Calculated properties

- WAl (P4/nmm): r²SCAN mean atomic volume 15.3 Å3/atom
- (100) Ag2CuPS4 surface (I-4), 13.8 Å film: HSE06 calculated direct band gap 2.842 eV
- Mg2RhNiSb2 (Ibam), (010) surface, 18.6 Å film: HISS N(E) within ~0.2 eV of E_F 0.322 states/eV per atom
- LiInI4O12 (P-1): GW (G0W0 from r2SCAN) calculated band gap E_g 5.28 eV [observed: band gap 4.27 eV (optical diffuse reflectance)]
- ScRu6P4 (P-6m2), neutral P vacancy defect (9-fold site), 33-atom cell: rMS-RPBEl N(E) within ~0.4 eV of E_F 0.622 states/eV per atom
- Ba2NiTe4O10Cl2 (P-1), neutral Te vacancy defect (3-fold site), 38-atom cell: HSE06 calculated widest DOS gap near the Fermi level E_F 1.569 eV, calculated gap between the highest occupied and lowest unoccupied levels 1.569 eV, total spin magnetic moment of the cell 2 μ_B, maximum spin magnetic moment on a single atom 0.960 μ_B
- (11-20) ordered AlP0.5Sb0.5 surface (R3m), 6.2 Å film: BEEF-vdW ionization potential (IP) 5.31 eV
- (0001) V3N2 surface (R-3c), 7.1 Å film: HSE06 (remark: doubtful: it includes the strain energy of another functional's geometry) γ_surf 2.77 J/m^2